{"compound": "BeWO4", "space_group": "P-1", "method": "HSE06", "E_form [eV per atom]": -2.30}
{"compound": "Al2CrV2O11", "space_group": "Cm", "method": "r2SCAN", "theoretical density [g/cm³]": 3.01, "energy above the convex hull of competing phases [meV per atom]": 17, "energy of cohesion [eV per atom]": 5.75}
{"compound": "CaTiN₂", "space_group": "No. 122", "method": "r2SCAN+rVV10", "theoretical density [g/cm³]": 3.41, "energy above the convex hull of competing phases [meV per atom]": 89, "energy of cohesion [eV per atom]": 5.79}
{"compound": "ThCuAsO", "space_group": "No. 129", "method": "r2SCAN", "G [GPa]": 69, "Young's modulus [GPa]": 177}
{"compound": "PtTeCl₂", "space_group": "No. 12", "method": "rev-vdW-DF2", "theoretical density [g/cm³]": 5.75, "energy above the convex hull of competing phases [meV per atom]": 67}
{"compound": "AlAsO3", "space_group": "R-3", "system": "orbitals: Al As O", "method": "r2SCAN", "area-normalized exfoliation energy [meV/Å²]": 3.1, "Al s contribution to the monolayer valence band maximum [%]": 0.0, "proportion of aluminum p states at the top of the valence band of a free-standing single layer [%]": 0.0, "As s contribution to the monolayer valence band maximum [%]": 14, "proportion of arsenic p states at the top of the valence band of a free-standing single layer [%]": 19, "O s contribution to the monolayer valence band maximum [%]": 0.0}
{"compound": "ZrTi2S6", "space_group": "P-31m", "method": "optB86b-vdW", "area-normalized exfoliation energy [meV/Å²]": 25.4}
{"compound": "γ-triphosphorus pentanitride", "method": "HSE06", "computed direct band gap [eV]": 4.02}
{"compound": "monoclinic Cu₂SiS₃", "method": "HSE06", "computed direct band gap [eV]": 2.52, "theoretical density [g/cm³]": 3.90, "energy above the convex hull of competing phases [meV per atom]": -33, "experiment": "band gap = 2.56 eV (powder), density = 3.63 g/cm³ (low-temperature)"}
{"compound": "LuAu2Sn", "space_group": "Fm-3m", "method": "r2SCAN", "magnetization M [Bohr magnetons per atom]": 0.00}
{"compound": "BiMnSe₂Br", "space_group": "No. 160", "method": "r2SCAN+rVV10", "E_form [eV per atom]": -0.75}
{"compound": "NaAcO₂", "space_group": "No. 141", "system": "ion: Na, by: vacancy", "method": "the learned potential PET-MAD (on structures that it relaxed and DFT didn't)", "vacancy-mediated Na migration barrier (MLIP) [eV]": 0.58, "Na vacancy migration barrier for 3D diffusion (machine-learning potential) [eV]": 0.58}
{"compound": "CsLuI3", "space_group": "P63/mmc", "method": "HSE06", "volume per atom [A^3/atom]": 44.1}
{"compound": "full-Heusler Rh₂HfIn", "method": "r2SCAN", "largest local moment [Bohr magnetons]": 0.22, "magnetization [T]": 0.08, "magnitude of the spin polarisation P at the Fermi energy [%]": 5, "ferromagnetic stabilization energy relative to the lowest competing magnetic order [meV per magnetic atom]": 2.9}
{"compound": "RbAuAs2", "space_group": "Cmce", "method": "r2SCAN+rVV10", "G [GPa]": 14.2, "Young's modulus [GPa]": 36.5}
{"compound": "KInI2", "space_group": "R-3m", "method": "r2SCAN+rVV10", "theoretical density [g/cm³]": 3.99, "energy above the convex hull of competing phases [meV per atom]": 44, "energy of cohesion [eV per atom]": 2.68}